First-principles data

Compound; Space group; Case; Functional; Result; measured
Co1 Cr1 Er6 Ga1; Immm; -; PBE; "a-axis lattice constant 9.379 Å; b 9.522 Å; length of lattice vector c 9.691 Å"; -
Pt1 Zr8; I4/mmm; -; SCAN+rVV10; DOS within ~0.2 eV of EF 1.456 states/eV per atom; -
Cu2GeSeS2; Cc; -; r2SCANh; theoretical smallest direct gap 0.844 eV; -
Co1 Si1 Sm1; P4/nmm; external pressure of 6 GPa; SevenNet-0 (machine-learned potential); cell volume per atom 17.0 A^3/atom; -
Mg2 Sn1 Y3; P3̄m1; ε_biax = -1.2% in the (0001) plane; r²SCAN; lattice strain Δd/d0 of the (0001) planes 0.357 %; -
Mg2Be4Se3Te3; P3m1; -; SG4; incompressibility 56 GPa; -
NbSe₂ (niobium(IV) selenide); P6₃mc; under uniaxial strain of +1% in the [112̄0] direction; GFN1-xTB (tight binding); cell volume per atom 17.7 A^3/atom; unstrained NbSe2 (P-6m2): volume = 22.24 Å³/atom (diffraction)
Pt3 Ti2 W1; P3m1; external pressure of 12 GPa; r2SCAN-L; magnetization M 0.16 μB per atom; -